Calculated properties

Q: What does r2SCAN meta-GGA give for MnPd3 in Fm-3m, No. 225?
A: The mean atomic volume is 15 Å^3/atom.
As measured, MnPd3 (I4/mmm) has a volume of 14.83 Å³/atom (diffraction).

Q: What does HSEsol give for CsTlLu2Se4 in P2/m, No. 10?
A: The mean atomic volume is 29 Å^3/atom.